ZrVMoN3 (zirconium vanadium molybdenum nitride) (I4mm, no. 107) was studied in GGA-PBEsol, where its electronic density of states near the Fermi level (within about 0.2 eV) equals 0.429 states/eV per atom.
Within r2SCAN+rVV10, BaBiF6 (R-3m) (at 8 GPa) is found to have a calculated E_gap of 0.00 eV.
Within SevenNet-l3i5 (machine-learned potential), the Nb-Ru compound NbRu (P4/nmm, no. 129) is found to have an E_form of -0.10 eV atom⁻¹.
Within HSE, ordered AgAl0.5Ga0.5Se2 (I-4, no. 82) is found to have an E_form of -0.68 eV atom⁻¹.
Within r²SCAN, cubic double perovskite NbAlSr2O6 (+3% biaxial strain in the (001) plane) is found to have a strain-induced change in total energy of 21.04 meV atom⁻¹ and a mean in-plane stress (negative in compression) of 8.967 GPa.
Within SevenNet-0 (machine-learned potential), PdNi5Te6Se2 (R3m) is found to have a mean atomic volume of 21.5 Å³ per atom.
Within GGA-PBEsol, Fe (Fm-3m, no. 225) (spins tetrahedral) is found to have a mean atomic volume of 10.1 Å³ per atom. Experiment gives Fe (Im-3m) a volume of 11.70 Å³/atom (8 K, diffraction).
Within rMGGAC, Cr2S3Se (P3m1) is found to have a calculated smallest valence-to-conduction band gap at the same k-point of 0.474 eV.
Ti2W2N3 (titanium tungsten nitride) (I4/mmm, no. 139) was studied in PET-OMat-S (machine-learned potential) (remark: without LO-TO splitting), where its highest-frequency Γ mode without LO–TO splitting equals 714 cm-1.
Within SevenNet-0 (machine-learned potential), Ag3AuHg2O8 (silver gold mercury oxide) (P-1, no. 2) (-2% uniaxial strain along [100]) is found to have a mean atomic volume of 13.7 Å³ per atom.
Hf2PdS6 (hafnium palladium sulfide) (P-1, no. 2) was studied in rev-vdW-DF2, where its mean atomic volume equals 20.2 Å³ per atom.
Within rev-vdW-DF2, Sb3S4 (C2/m, no. 12) is found to have a calculated E_gap of 0.00 eV.
Within r²SCAN, Zn4AlGaO7 (zinc aluminum gallium oxide) (P6_3/mmc, no. 194) (+3% biaxial strain in the (0001) plane) is found to have a strain-induced change in total energy of 18.32 meV atom⁻¹ and a mean in-plane stress (negative in compression) of 8.846 GPa.
Within GGA-PBEsol, CdBaAsF (P4/nmm, no. 129) (+1.5% uniaxial strain along [001], other dimensions held) is found to have a wavenumber of the lowest-lying optical phonon at the Brillouin zone centre (negative if imaginary) of 55.70 cm-1.
MoAs2 (molybdenum arsenide) (C2/m, no. 12) (-1% biaxial strain in the (010) plane) was studied in r²SCAN, where its electronic density of states near the Fermi level (within about 0.2 eV) equals 0.335 states/eV per atom, its strain-induced change in total energy equals 3.851 meV atom⁻¹ and its mean in-plane stress (negative in compression) equals -3.520 GPa.
the Ti-Pt-Bi compound Ti3Pt4Bi4 (I-42m, no. 121) (+1% biaxial strain in the (100) plane) was studied in GGA-PBEsol, where its strain-induced change in total energy equals 1.656 meV atom⁻¹ and its mean in-plane stress (negative in compression) equals 1.232 GPa.
Within optPBE-vdW, AlGa5N3P3 (Cm, no. 8) (remark: doubtful: the gap is so narrow that the bands may be crossed or inverted) is found to have a calculated smallest valence-to-conduction band gap at the same k-point of 0.188 eV.
In5N2As2Sb (R3m, no. 160) was studied in PET-MAD-S 1.6 (machine-learned potential), where its mean atomic volume equals 23.8 Å³ per atom.
MnGe4Se5 (Immm, no. 71) was studied in SevenNet-l3i5 (machine-learned potential), where its wavenumber of the lowest-lying optical phonon at the Brillouin zone centre (negative if imaginary) equals -105.6 cm-1.
InBi (P-6m2) (+1% uniaxial strain along [0001]) was studied in r²SCAN, where its mean atomic volume equals 29.9 Å³ per atom. In experiments on unstrained InBi (P4/nmm), the volume is 29.88 Å³/atom (diffraction).
Within GGA-PBEsol, the Y-Zn-Ga compound YZn2Ga6 (P6/mmm, no. 191) is found to have an electronic density of states near the Fermi level (within about 0.2 eV) of 0.429 states/eV per atom.
Within MACE-MPA-0 (machine-learned potential), V3NbHf2N6 (P3m1) (remark: without LO-TO splitting) is found to have a highest-frequency Γ mode without LO–TO splitting of 529 cm-1.
Within Stillinger-Weber (force field), ordered Cd0.5Hg0.25Zn0.25Se (Pm, no. 6) (remark: without LO-TO splitting) is found to have a highest-frequency Γ mode without LO–TO splitting of 304 cm-1.
Within GGA-PBEsol, Hf9Ni11 (I4/m) (at 2 GPa) is found to have a mean atomic volume of 14.9 Å³ per atom.
Cd2ZnS3 (cadmium zinc sulfide) (P3m1, no. 156) was studied in TASK, where its calculated E_gap equals 2.71 eV.
Within HSE, Cd6S2Se3Te (Cm, no. 8) (+1.6% biaxial strain in the (001) plane) is found to have a unit-cell parameter a of 16.27 Å, a b-axis lattice constant of 4.404 Å, a lattice parameter c of 10.13 Å, a ρ of 5.239 g/cm^3, a mean distance to the closest neighbouring atom of 2.622 Å and a shortest center-to-vertex distance in the Se coordination polyhedron of 2.629 Å.
ordered Mg0.5Cd0.25Hg0.25Te (I-4, no. 82) (+1.5% biaxial strain in the (001) plane) was studied in GGA-PBEsol, where its effective mass of electrons equals 0.10 m0.
Within BEEF-vdW, the Ti-Nb-Al compound Ti2NbAl5 (I4/mmm, no. 139) (+6.75% shear strain between [100] and [001]) is found to have an electronic density of states near the Fermi level (within about 0.2 eV) of 0.641 states/eV per atom.
Within PET-MAD-S 1.6 (machine-learned potential), BaAg2As2 (barium silver arsenide) (I4/mmm, no. 139) (+1.6% uniaxial strain along [001]) is found to have a mean atomic volume of 23.6 Å³ per atom. Experimentally, unstrained BaAg2As2 (I4/mmm) has a volume of 23.02 Å³/atom (295 K, diffraction).
Within r2SCAN+D3(BJ), RbTaH6 (rubidium tantalum hydride) (Cmme, no. 67) (at 2.5 GPa) is found to have an electronic density of states near the Fermi level (within about 0.4 eV) of 0.212 states/eV per atom.
C4H5N3Se5 (P-1) was studied in r2SCAN0, where its calculated smallest valence-to-conduction band gap at the same k-point equals 2.775 eV.
PtPd5As (platinum palladium arsenide) (P4/mmm, no. 123) was studied in HSE (remark: doubtful: it includes the strain energy of another functional's geometry), where its E_form equals -0.33 eV atom⁻¹.